DFT results

HSE06 gives orthorhombic RuW (space group Pmma, No. 51) an E_f of 0.10 eV per atom.
MACE-MPA-0 (machine-learned potential) predicts that Pb2Zn2SSe3 (space group Pm) has an E_f of -0.48 eV per atom.
PBEsol predicts that monoclinic SnHgPbMgTe4 (space group P2/m, No. 10) has an E_f of -0.35 eV per atom.
PET-OMAD-S (machine-learned potential) gives ScPt2Al3 (space group P6/mmm) an E_f of -0.90 eV per atom.
LDA predicts that orthorhombic AgYBaSSe2 (space group Cmcm, No. 63) (remark: doubtful: it includes the strain energy of another functional's geometry) has an E_f of -1.66 eV per atom.
vdW-DF gives Mg3SnTe4 (space group P4/mmm) an E_f of -0.72 eV per atom.
r2SCAN predicts that tetragonal AgAu2 (space group I4/mmm, No. 139) has an E_f of -0.04 eV per atom.
MACE-MPA-0 (machine-learned potential) predicts that tetragonal ordered Hf0.25Ti0.75Zn (space group I4/mmm, No. 139) has an E_f of -0.18 eV per atom.
optB88-vdW predicts that tetragonal InRu3Si2 (space group P4/mmm, No. 123) (remark: doubtful: it includes the strain energy of another functional's geometry) has an E_f of -0.30 eV per atom.
optB86b-vdW predicts that BSi2As (space group I-42d) (remark: doubtful: it includes the strain energy of another functional's geometry) has an E_f of -0.05 eV per atom.
SCAN gives monoclinic Cd4PbTe2Se3 (space group Cm, No. 8) (remark: doubtful: it includes the strain energy of another functional's geometry) an E_f of -0.53 eV per atom.
HSE06 gives rhombohedral AlGa5P2As4 (space group R3, No. 146) an E_f of -0.50 eV per atom.
SCAN predicts that hexagonal InNi2Zr (space group P6_3/mmc, No. 194) has an E_f of -0.48 eV per atom.
SCAN gives Sr2CdO3 (space group Immm) (remark: doubtful: it includes the strain energy of another functional's geometry) an E_f of -2.44 eV per atom.
MACE-MPA-0 (machine-learned potential) gives Al3B2P3As2 (space group R3m) an E_f of -0.20 eV per atom.
PBEsol predicts that TiW2Ru5Al2 (space group P4/mmm) has an E_f of -0.40 eV per atom.
vdW-DF2 predicts that monoclinic Au5V (space group P2/m, No. 10) (remark: doubtful: it includes the strain energy of another functional's geometry) has an E_f of 0.16 eV per atom.
LDA predicts that monoclinic ordered CdSe0.75Te0.25 (space group Pm, No. 6) has an E_f of -0.48 eV per atom.
PBEsol gives Sn2GePb2 (space group R-3m) an E_f of 0.20 eV per atom.
r²SCAN+SOC predicts that tetragonal Y2SiS (space group P4/mmm, No. 123) has an E_f of -1.64 eV per atom.
PBEsol gives rhombohedral sodium azide (NaN3) (space group R-3m, No. 166) an E_f of -0.18 eV per atom. Measurements on it find a formation enthalpy of 21.7 kJ/mol, or 0.0562 eV/atom (298.15 K).
vdW-DF-cx gives tetragonal CuTiHf (space group P4/nmm, No. 129) (remark: doubtful: it includes the strain energy of another functional's geometry) an E_f of -0.13 eV per atom.
TPSS gives tetragonal YOF (space group P4/nmm) (remark: doubtful: it includes the strain energy of another functional's geometry) an E_f of -3.93 eV per atom. Experimentally, YOF (R-3m) has a formation enthalpy of -1235 kJ/mol (powder, 298 K, oxide melt drop solution calorimetry).
mBEEF gives trigonal Zn6S5Se (space group P31m, No. 157) (remark: doubtful: it includes the strain energy of another functional's geometry) an E_f of -0.86 eV per atom.